| crystal | space group | method | computed energy gap [eV] | measured |
|---|---|---|---|---|
| SrCaMnSe3 | Cmcm | DFT-HSE06 | 2.8 | - |
| NaInSe2 | R-3m | GW (G₀W₀@r2SCAN) | 2.3 | - |
| TiSnO3 | I4/m | DFT-HSE06 | 2.2 | TiSnO3 (R-3): band gap 1.82 eV (powder, diffuse reflectance) |
| CmTeI | Pmmn | DFT-HSE06 | 2.3 | - |
| La4Mn3TiO12 | P-1 | DFT-HSE06 | 1.4 | - |
| NpSbTe4 | C2/m | DFT-HSE06 | 0.0 | - |
| lintisite (Na3LiTi2Si4O14·2H2O) | - | DFT-r2SCAN | 4.1 | - |
| SrCa2CuF8 | P-1 | r2SCAN+U | 3.6 | - |
| La4Au5Ge2 | P2/m | DFT-r2SCAN | 0.0 | - |
| Tl2CuCoF6 | I4/mmm | r2SCAN+U | 0.4 | - |
| Rb2LiSbS4 | Fddd | DFT-HSE06 | 3.1 | - |
| BaAgScS3 | Cmcm | DFT-HSE06 | 2.2 | - |